{"compound": "CoRu", "space_group": "P4/mmm", "system": "(110) surface, 10.8 Å film", "method": "PBEsol", "computed electronic band gap [eV]": 0.00}
{"compound": "wurtzite CdS (101̄0) surface", "system": "7.3 Å thick layer", "method": "PBE0@PBE", "computed electronic band gap [eV]": 3.21, "observed": "bulk CdS (greenockite, P63mc): band gap 2.4 eV"}
{"compound": "CsGaTeS", "space_group": "Cc", "method": "HSE06", "computed electronic band gap [eV]": 3.15}
{"compound": "3R-MoTe₂", "space_group": "R3m", "method": "HSE06@PBE", "computed electronic band gap [eV]": 1.12, "observed": "MoTe2 (2H, P63/mmc): band gap 0.86 eV (300 K, near-infrared transmission in diamond anvil cell)"}
{"compound": "2H-Ge", "method": "PBEsol+D3", "computed electronic band gap [eV]": 0.00}
{"compound": "HfSnSiGeO₈", "space_group": "Cmm2", "method": "HSE06@PBE", "computed electronic band gap [eV]": 3.94}
{"compound": "geikielite (MgTiO₃)", "space_group": "R3̄", "system": "(0001) face, 4.7 Å thick layer", "method": "HSEsol", "computed electronic band gap [eV]": 3.42, "observed": "bulk MgTiO3 (R-3): band gap 3.7 eV (298 K)"}
{"compound": "MnCoAl₂", "space_group": "P4/mmm", "method": "r²SCAN", "remark": "doubtful", "computed electronic band gap [eV]": 0.00}
{"compound": "CaMn₂Ge₂", "space_group": "I4/mmm", "method": "PBE", "computed electronic band gap [eV]": 0.00}
{"compound": "NbMo (100) surface", "space_group": "Cmmm", "system": "9.7 Å thick layer", "method": "PBEsol", "computed electronic band gap [eV]": 0.00}
{"compound": "MgMnMo2N4", "space_group": "P-3m1", "system": "(11-20) surface, 5.7 Å film", "method": "HSE03", "computed electronic band gap [eV]": 0.00}
{"compound": "WCoAl", "space_group": "P3112", "system": "(0001) surface, 6.4 Å film", "method": "PBE", "computed electronic band gap [eV]": 0.00}
{"compound": "NbMoWReS₈", "space_group": "Pmm2", "method": "LDA+SOC", "computed electronic band gap [eV]": 0.00}
{"compound": "Lu₂AlGaO₆", "space_group": "R3", "method": "LDA", "computed electronic band gap [eV]": 3.92}
{"compound": "ordered PbSe₀.₅Te₀.₅ (112̄0) surface", "space_group": "R3̄m", "system": "6.6 Å thick layer", "method": "HSE03", "remark": "doubtful: the step to a band edge, which was taken from another method's bands, may not hold here", "computed electronic band gap [eV]": 0.00, "observed": "bulk PbSe0.5Te0.5 (alloy, Fm-3m): band gap 0.3 eV (300 K, optical gap)"}
{"compound": "zinc-blende SnC (110) surface", "system": "slab thickness 9.0 Å, H-passivated", "method": "PBE", "computed electronic band gap [eV]": 1.70}
{"compound": "NaO₃I", "space_group": "P2₁3", "method": "PBEsol", "computed electronic band gap [eV]": 3.80}
{"compound": "BiSbTe₃", "space_group": "R3m", "system": "freestanding sheet, 1 layer thick", "method": "HSE06", "computed electronic band gap [eV]": 1.21}
{"compound": "Ni₃Te₂ (010) surface", "space_group": "P2₁/m", "system": "11.5 Å thick layer", "method": "PBE", "computed electronic band gap [eV]": 0.00}
{"compound": "wurtzite CdO (101̄0) surface", "system": "15.7 Å thick layer", "method": "LDA", "computed electronic band gap [eV]": 0.15, "observed": "CdO (Fm-3m): optical gap 2.29 eV (polycrystal, direct, Burstein-shifted, electron concentration 0.9 to 1.6e20 cm-3, photocurrent quantum yield spectra)"}
{"compound": "body-centered tetragonal In (001) surface", "system": "13.7 Å thick layer", "method": "optB88-vdW", "computed electronic band gap [eV]": 0.00, "observed": "bulk In (I4/mmm): band gap 0 eV (a metal, no gap)"}
{"compound": "MgZnCd₄O₆", "space_group": "C2", "method": "HSE06@PBE", "computed electronic band gap [eV]": 1.59}
{"compound": "Bi3SbSeTe5", "space_group": "Cm", "system": "sheet, 3 layers", "method": "HSE06", "computed electronic band gap [eV]": 0.58}
{"compound": "CuPt-ordered In₀.₅Al₀.₅P (112̄0) surface", "space_group": "R3m", "system": "8.0 Å thick layer", "method": "PBE0@PBE", "computed electronic band gap [eV]": 2.76, "observed": "In0.5Al0.5P (zincblende random alloy, F-43m): smallest direct gap 2.6 eV (film, low-temperature optical absorption)"}
{"compound": "PbMg2Br6", "space_group": "Cm", "method": "WC", "computed electronic band gap [eV]": 2.64}
{"compound": "Na2Be2O3", "space_group": "P21/c", "system": "(001) surface, 12.3 Å film", "method": "r²SCAN", "computed electronic band gap [eV]": 3.66}
{"compound": "BiSbSeTe2", "space_group": "R3m", "system": "sheet, 3 layers", "method": "HSE06@PBE", "computed electronic band gap [eV]": 0.50}
{"compound": "GeSiCSn", "space_group": "P3m1", "system": "(11-20) surface, 3.7 Å film", "method": "AM05", "computed electronic band gap [eV]": 0.75}
{"compound": "ordered Mg₀.₇₅Zn₀.₂₅O (112̄0) surface", "space_group": "R3̄m", "system": "4.5 Å thick layer", "method": "PBE", "computed electronic band gap [eV]": 0.62}
{"compound": "SnO", "space_group": "Pmn2₁", "method": "optB88-vdW", "computed electronic band gap [eV]": 1.36, "observed": "SnO (P4/nmm): band gap 0.7 eV"}
{"compound": "LiBi (110) surface", "space_group": "P4/mmm", "system": "18.8 Å thick layer", "method": "r²SCAN", "computed electronic band gap [eV]": 0.00, "observed": "bulk LiBi (P4/mmm): band gap 0 eV (a metal, no gap)"}
{"compound": "Cd2MnS3", "space_group": "Imm2", "system": "(010) surface, 12.1 Å film", "method": "PBE", "computed electronic band gap [eV]": 0.80}